Computed values

| Compound | Space group | Case | measured | Theory | Remark | Result |
|---|---|---|---|---|---|---|
| rhombohedral SrSnO3 (strontium stannate) | No. 148 | - | SrSnO3 (Pnma): thermal conductivity 4.5 W/(m K) (polycrystal, 295 K) | DFT-PBEsol | - | lowest optical phonon at the zone centre (negative if imaginary) 130.3 cm⁻¹; mean lattice thermal conductivity at 300 K 6.399 W/(m K); lattice thermal conductivity across the c axis at 300 K 6.883 W/(m K); lattice thermal conductivity along the c axis at 300 K 5.432 W/(m K); mean lattice thermal conductivity at 300 K with a single isotope of each element 6.431 W/(m K) |
| rhombohedral Br6 Cs1 Li2 Sc1 | No. 148 | - | - | DFT-PBEsol | doubtful | hole mass (harmonic mean over directions) 1.017 m_e |
| HgTlAlSeTe3 | P1 | - | - | rev-vdW-DF2 | - | theoretical smallest direct gap 0.283 eV |
| rhombohedral Ga1 In2 N5 Sc2 | No. 166 | - | - | DFT-PBEsol | doubtful | hole mass (harmonic mean over directions) 0.650 m_e |
| rhombohedral K1 S1 Se1 Y1 | No. 160 | - | - | DFT-r2SCAN | without LO-TO splitting | top optical phonon 258 cm-1 |
| Mg3CdO4 | C2/m | - | - | MACE-MPA-0 (machine-learned potential) | without LO-TO splitting | top optical phonon 528 cm-1 |
| CuSc2InN | P4/mmm | - | - | DFT-PBEsol | without LO-TO splitting | top optical phonon 467 cm-1 |
| cubic Cd1 Ni1 Pb1 Pt1 | No. 216 | - | - | DFT-PBEsol | - | volume 17.2 Å³/atom |
| rhombohedral ordered Sn0.4Ge0.2Si0.4 | No. 166 | (0001) biaxial strain, ε = -0.8% | - | DFT-PBEsol | - | volume 25.6 Å³/atom |
| Sr5CaMg2Ag4 | I4/mmm | - | - | DFT-HSE06 | - | energy of formation -0.15 eV/atom |
| tetragonal ordered GaAs0.25Sb0.75 | No. 121 | - | - | SevenNet-0 (machine-learned potential) | - | lowest optical phonon at the zone centre (negative if imaginary) 64.66 cm⁻¹ |
| Ti3S4Te2 | P3m1 | - | - | DFT (LDA) | - | density of states within about 0.2 eV of the Fermi level 0.399 states/eV per atom |
| orthorhombic Ag1 Pd2 Sr2 | No. 71 | +1.5% shear, axes [010] and [100] | - | MACE-MPA-0 (machine-learned potential) | without LO-TO splitting | top optical phonon 146 cm-1 |
| tetragonal Ag1 Pd1 Zr1 | No. 129 | - | - | vdW-DF | doubtful: it includes the strain energy of another functional's geometry | energy of formation -0.37 eV/atom |
| Ga3PAs2 | P3m1 | +1.5% uniaxial strain along [0001] | - | DFT-HSE06 | - | theoretical band gap 1.60 eV |
| BaNi3 | R-3m | - | - | DFT-HSE06 | - | energy of formation 0.10 eV/atom |